Calculated properties

When Pb2ScNbO6 (alloy, Pm-3m) is measured, the band gap is 3.2 eV (optical absorption edge). Calculations on lead scandium niobate [P4/mmm] with PBE yield a theoretical direct gap E_g,dir of 1.487 eV.
With PBEsol, we obtain for Hf2SnO6 [C2] a theoretical direct gap E_g,dir of 3.697 eV.
Calculations on a 2D sheet of CdMgCl4 with WC yield a theoretical direct gap E_g,dir of 4.335 eV.
With rev-vdW-DF2, we obtain for zinc-blende hafnium carbide (ε_[111] = +1.2%, uniaxial) a theoretical direct gap E_g,dir of 0.192 eV.
In the lab, TiO2 (anatase, I41/amd) shows a smallest direct gap of 3.5 eV. With vdW-DF-C09, we obtain for fluorite titanium dioxide [Fm-3m] a theoretical direct gap E_g,dir of 1.854 eV.
Calculations on HfTi3O8 [C2/m] (+1.2% shear strain between [001] and [010]) with HSE06 yield a theoretical direct gap E_g,dir of 3.410 eV.
Calculations on AlGa2InP4 [P-4m2] (ε_[001] = +3%, uniaxial) with PBE+D3(BJ) yield a theoretical direct gap E_g,dir of 1.384 eV.
Calculations on ZnMg3O4 [P3m1] (under biaxial strain of -1.5% in the (11-20) plane) with mBJ yield a theoretical direct gap E_g,dir of 3.969 eV.
Calculations on SrSc2TiO6 [R32] with LDA yield a theoretical direct gap E_g,dir of 2.249 eV.
With PBEsol, we obtain for lithium aluminate [P63/mmc] a theoretical direct gap E_g,dir of 3.908 eV.
In the lab, unstrained CdSnO3 (ilmenite, R-3) shows a band gap of 3.07 eV. Calculations on ilmenite cadmium metastannate (under biaxial strain of -1% in the (0001) plane) with PBEsol yield a theoretical direct gap E_g,dir of 1.210 eV.
With optB88-vdW, we obtain for BaCdFeH6 [F-43m] (on the lattice of BaSrFeH6) a theoretical direct gap E_g,dir of 1.229 eV.
Calculations on ZnMgSe2 [R3m] with GW (G₀W₀@PBEsol) yield a theoretical direct gap E_g,dir of 2.975 eV.
With HSE06@PBE, we obtain for Lu2MgS4 [I-42d] a theoretical direct gap E_g,dir of 3.435 eV.
Experimentally, CeO2 (cubic fluorite, Fm-3m) has a smallest direct gap of 3.27 eV (powder, UV-vis absorption). Calculations on CeO2 [P42/mnm] with HSE06 yield a theoretical direct gap E_g,dir of 4.216 eV.
As measured, Si0.2Ge0.8 (hexagonal (lonsdaleite, 2H) random alloy, P63/mmc) has a band gap of 0.57 eV (nanostructure, 4 K, photoluminescence). With mBJ, we obtain for Ge4Si [Imma] (under biaxial strain of -1% in the (010) plane) a theoretical direct gap E_g,dir of 0.883 eV.
With PBE0@PBE, we obtain for HfSi5N8 [R-3m] (fixed GeSi5N8 cell) a theoretical direct gap E_g,dir of 3.874 eV.
With HSE06, we obtain for Ni3Rb2S4 [Fmmm] a theoretical direct gap E_g,dir of 2.597 eV.
With HSE06, we obtain for Sn5SiC6 [P31m] a theoretical direct gap E_g,dir of 2.378 eV.
Calculations on HfSSe [P2/m] (+2.25% biaxial (100) strain at constant perpendicular cell length) with HSE06 yield a theoretical direct gap E_g,dir of 1.543 eV.
With HSE06, we obtain for AlY3N4 [R-3m] a theoretical direct gap E_g,dir of 2.229 eV.
Calculations on Si2GeSn [Pmm2] (+2% biaxial strain in the (001) plane) with PBE0 (remark: doubtful: the step to a band edge, which was taken from another method's bands, may not hold here) yield a theoretical direct gap E_g,dir of 1.524 eV.
In experiments on unstrained MgO (rock salt, Fm-3m), the band gap is 7.7 eV. Calculations on wurtzite magnesium oxide [P63mc] (ε_[0001] = +2.4%, uniaxial) with HSE06@PBE yield a theoretical direct gap E_g,dir of 5.133 eV.
Calculations on Sc3GaO6 [R3] (under biaxial strain of +2% in the (0001) plane) with r2SCAN yield a theoretical direct gap E_g,dir of 4.693 eV.